Calculated properties

## SrSnO3 (No. 12), lattice parameters set to CaSnO3 values
rev-vdW-DF2 results
calculated E_g: 2.37 eV
measured: unstrained SrSnO3 (Pnma): band gap = 3.9 eV (powder, 295 K, UV-Vis-NIR reflectance)

## LaYV2O8 (No. 119), under 9 GPa pressure
HSE06 results
calculated E_g: 4.62 eV

## Na3Ba2CaP2Bi (No. 38)
HSE06 results
calculated E_g: 1.34 eV

## ScCoC2 (Amm2), on the lattice of YCoC2
optB88-vdW results
calculated E_g: 0.00 eV

## PbCdTe2 (Pmc21)
LDA results
calculated E_g: 0.44 eV

## B1 MgSe, (110) biaxial strain, ε_∥ = +4.5%, ε_⊥ = 0
SCAN results
calculated E_g: 2.06 eV
measured: unstrained MgSe (zincblende, F-43m): band gap = 4.0 eV

## Ba2CaWO6 (No. 12)
HSE06 results
calculated E_g: 4.35 eV
measured: Ba2CaWO6 (I4/m): band gap = 3.6 eV (powder, diffuse reflectance)

## Zn2SeCl2 (No. 164)
M06-SX results
calculated E_g: 1.81 eV

## IrCuIn4 (No. 123)
HSE06 results
calculated E_g: 0.00 eV

## Cu3TaS3Se (No. 160)
r²SCAN+rVV10 results
calculated E_g: 1.98 eV

## Hg2Br3I (Pmm2)
PBEsol+D3(BJ) results
calculated E_g: 0.98 eV

## GeAsSe (No. 52), (001) in-plane biaxial strain of -1.5%
DD-PBE0 results
calculated E_g: 2.27 eV

## BaLaIr2Ge2 (No. 99)
vdW-DF-C09 results
calculated E_g: 0.00 eV

## KTlSeS (No. 46), +2.25% strain along the [010] axis, no transverse cell relaxation
HISS+SOC results
calculated E_g: 2.39 eV

## SrPbSO6 (P312), on the lattice of CaPbSO6
HISS+SOC results
calculated E_g: 4.53 eV

## CaTa2O6 (No. 12)
HSE06 results
calculated E_g: 5.82 eV
measured: CaTa2O6 (phase not stated): band gap = 4.0 eV